When CaF2 (Fm-3m) is measured, the static permittivity is 6.76 (at 0.1 MHz).
Task: estimate the GGA-PBEsol result for CaF2 in Fm-3m, No. 225.
Answer: static dielectric constant 7.8

Q: What does PBE+D3(BJ) give for Pd3P2S8 in P-3m1, No. 164 (-3% [1-100] uniaxial strain)?
A: The static dielectric constant is 8.3.

Task: estimate the GGA-PBE result for MgZnO2 in P4/mmm (-2.4% uniaxial strain along [110], other dimensions held).
Answer: static dielectric constant 16.4

As measured, SiO2 (P41212) has a static permittivity of 3.81 (cristobalite, ceramic, microwave frequency).
Q: What does GGA-PBEsol give for α-cristobalite SiO2?
A: The static dielectric constant is 4.0.

In the lab, RbCl (Fm-3m) shows a static permittivity of 4.9 (NaCl structure, 300 K).
Q: What does r2SCAN+D4 give for rock-salt RbCl in Fm-3m?
A: The static dielectric constant is 4.7.

Q: What does r²SCAN give for Al5P3As2 in I-4m2 (-2.25% biaxial strain in the (110) plane, other dimensions held)?
A: The static dielectric constant is 9.5.

Task: estimate the GGA-PBEsol result for Mg3Zn2CdS3Se3 in P31m, No. 157.
Answer: static dielectric constant 8.5

Experiment gives BiI3 (R-3) a static permittivity of 54 (in the basal plane).
Task: estimate the PBE+D3(BJ) result for BiI3 in C2/m, No. 12.
Answer: static dielectric constant 12.7

Experimentally, HfO2 (phase not stated) has a static permittivity of 25 (gate dielectric).
Q: What does GGA-PBEsol give for t-HfO2 (remark: doubtful: two programs disagree under PBEsol)?
A: The static dielectric constant is 81.7.

Q: What does r²SCAN give for SnGe2Si3N8 in Pm, No. 6 (10 GPa)?
A: The static dielectric constant is 10.0.

Q: What does GGA-PBE give for ordered AlP0.5As0.5 in Cm, No. 8?
A: The static dielectric constant is 11.0.

As measured, unstrained Ba0.5Sr0.5TiO3 (alloy, Pm-3m) has a static permittivity of 1164 (ceramic, 298 K).
Task: estimate the GGA-PBEsol result for BaSrTi2O6 in R3m, No. 160 (-1% equibiaxial strain in (0001)) (remark: doubtful).
Answer: static dielectric constant 146.7

Q: What does GGA-PBEsol give for vacancy-ordered double perovskite Cs2PtCl6 (+0.75% equibiaxial strain in (001))?
A: The static dielectric constant is 5.6.

Measurements on LaYO3 (Pnma) find a static permittivity of 29 (film, La2O3 and Y2O3 combined 1:1).
Q: What does DFT-LDA give for LaYO3 in P-3m1, No. 164?
A: The static dielectric constant is 22.5.

Task: estimate the PBE+D3(BJ) result for MoSeTe in R3m, No. 160.
Answer: static dielectric constant 17.9

Task: estimate the GGA-PBE result for LiNO3 in R-3c, No. 167.
Answer: static dielectric constant 8.3

Task: estimate the GGA-PBE result for K2CuAs in Cmcm, No. 63 (4.5 GPa) (remark: doubtful).
Answer: static dielectric constant 10.1

Task: estimate the GGA-PBEsol result for scheelite-type ThGeO4 (-0.75% equibiaxial strain in (001)).
Answer: static dielectric constant 19.9

Q: What does PBE+D3(BJ) give for Sn3MgO4 in Amm2, No. 38 (+0.8% equibiaxial strain in (001))?
A: The static dielectric constant is 15.6.

Task: estimate the GGA-PBEsol result for HgZn3S3Se in P3m1, No. 156 (remark: doubtful).
Answer: static dielectric constant 11.6

Q: What does GGA-PBEsol give for CuAgI2 in P-4m2, No. 115 (remark: doubtful)?
A: The static dielectric constant is 7.7.

Experimentally, unstrained BaTiO3 (P4mm) has a static permittivity of 1700 (ceramic, 298 K).
Task: estimate the GGA-PBE result for tetragonal BaTiO3 (-1.2% equibiaxial strain in (001)) (remark: doubtful).
Answer: static dielectric constant 301.9

Task: estimate the GGA-PBE result for HgMgS2 in P3m1 (-2% uniaxial strain along [0001]) (remark: doubtful).
Answer: static dielectric constant 12.6

Q: What does GGA-PBE give for wurtzite BeS in P63mc, No. 186?
A: The static dielectric constant is 7.3.